Simulation summary

With r²SCAN, we obtain for tetragonal AlGeTc in No. 107 a volume of 14.1 Å³/atom. With r²SCAN, we obtain for orthorhombic H₄RaZn in No. 62 a volume of 15.1 Å³/atom. With r²SCAN, we obtain for monoclinic Al₂MnPd₈ in No. 12 a volume of 14.7 Å³/atom. Calculations on trigonal BGe₆Nb₁₀ in No. 162 with r²SCAN yield a volume of 16.1 Å³/atom. Calculations on tetragonal Ge₃Ni₁₂Sb in No. 123 with r²SCAN yield a volume of 11.4 Å³/atom. Experiment gives Br3Np (P63/m) a volume of 29.73 Å³/atom (diffraction). Calculations on hexagonal Br₃Np in No. 176 with r²SCAN+rVV10 yield a volume of 29.8 Å³/atom. Calculations on tetragonal Rh₅Sc₄Zr in No. 123 with r²SCAN yield a volume of 16.8 Å³/atom. With r²SCAN, we obtain for cubic Fe₇Ge₆Hf₄ in No. 229 a volume of 14.7 Å³/atom.